Simulation summary

MnB2 [P6/mmm] / DFT (PBEsol) / density of states within about 0.4 eV of the Fermi energy 0.262 states/eV per atom / largest atomic spin magnetic moment 2.113 μ_B; vs measured: ordered moment 2.6 μB (powder, for Mn, neutron diffraction)
gamma′-AlNi3 [Pm-3m] / DFT-LDA / density of states within about 0.2 eV of the Fermi energy 1.136 states/eV per atom / average v_F 2.120 10⁵ m/s / largest atomic spin magnetic moment 0.000 μ_B; vs measured: ordered moment 0.075 μB (cubic Cu3Au type (L1_2), for Ni, magnetisation)
CrHfC2 [R-3m] / DFT-LDA (remark: doubtful: it includes the strain energy of another functional's geometry) / formation energy from the elements -0.34 eV/atom
InSbNAs [P3m1] / DFT-LDA / isotropic shear modulus μ (Hill approximation) 22.42 GPa / Hill Young's modulus E_H 61.21 GPa / elastic modulus C11 106.7 GPa / elastic modulus C12 81.15 GPa / elastic modulus C13 41.29 GPa / elastic modulus C33 139.8 GPa
Heusler MnCo2Si / DFT (PBE) / atomic volume 11.2 A^3/atom; vs measured: volume 11.09 Å³/atom (diffraction)
Ta2N [I41/amd] / PET-OMAD-S (machine-learned potential) / formation energy from the elements -0.98 eV/atom; vs measured: Ta2N (phase not stated): formation enthalpy -270.3 kJ/mol (298.15 K)
In3AlNSb3 [Pmm2], -1% biaxial strain in the (001) plane / DFT (PBE) / density of states within about 0.2 eV of the Fermi energy 0.238 states/eV per atom / energy relative to the unstrained structure 1.194 meV/atom / half-trace of the in-plane stress tensor (compression negative) -0.632 GPa
WTiO4 [Imm2] / DFT (PBEsol) / Debye temperature derived from elastic moduli 334.3 K
BaH2GeO4 [I-42d], at 6 GPa / DFT (PBEsol) / atomic volume 11.7 A^3/atom
ZrTe [Fm-3m] / revTPSS / formation energy from the elements -0.58 eV/atom
TlAsF6 [R-3], on the lattice of KAsF6 / r2SCAN meta-GGA (remark: doubtful) / effective mass of electrons 0.96 m_0
Ni2AuSn [Cmcm], +1.2% uniaxial strain along [100] / DFT (PBEsol) / unit-cell parameter a 6.139 Å / b 8.729 Å / c 4.260 Å / volumetric mass density 12.60 g/cc / average distance from each atom to its closest neighbor 2.585 Å / shortest Sn–X distance (X in the first shell) 2.577 Å